DFT results

* Ac4 Mn3 Ni1 O12 [No. 148]: r2SCAN+U net magnetization 0.65 Bohr magnetons per atom
* K1 Pt4 Si4 [No. 87]: r2SCAN meta-GGA crystal density 9.50 g cm⁻³, E_coh 5.44 eV atom⁻¹, density of states at the Fermi level 0.12 per eV per atom; vs experiment: K1 Pt4 Si4 (tetragonal, I4/mcm): density 9.34 g/cm³ (directly measured, not X-ray density)
* α-KNO3 [Pnma]: r2SCAN+rVV10 volume per atom 14.9 Å3/atom; vs experiment: volume 15.96 Å³/atom (298 K, diffraction)
* Fe1 Ge2 I6 [No. 12]: r2SCAN+rVV10 crystal density 4.97 g cm⁻³, formation energy with respect to competing phases 84 meV per atom, E_coh 2.66 eV atom⁻¹